Calculated properties

| Compound | Symmetry | System | Method | Volume [Å³/atom] | measured |
|---|---|---|---|---|---|
| CsK2Br3 | Immm, no. 71 | 2 GPa | PBEsol | 35.1 | - |
| KFeO6Cl | P312, no. 149 | - | r2SCAN | 12.7 | - |
| Ag3VS2Te2 | Cmm2, no. 35 | - | PBEsol | 27.6 | - |
| La2Sb | P4/nmm, no. 129 | - | SevenNet-l3i5 (machine-learned potential) | 32.7 | La2Sb (I4/mmm): volume 32.32 Å³/atom (diffraction) |
| Mo2Al3 | C2/m, no. 12 | - | HISS | 14.9 | - |
| CaS | P63/mmc | +0.5% uniaxial strain along [11-20] | MACE-MPA-0 (machine-learned potential) | 23.8 | unstrained CaS (Fm-3m): volume 23.03 Å³/atom (diffraction) |
| PtCu2In | I-4m2, no. 119 | - | HSE06 | 14.9 | - |
| GeO2 | Ibam | - | PBEsol | 14.9 | GeO2 (P42/mnm): volume 9.20 Å³/atom (diffraction) |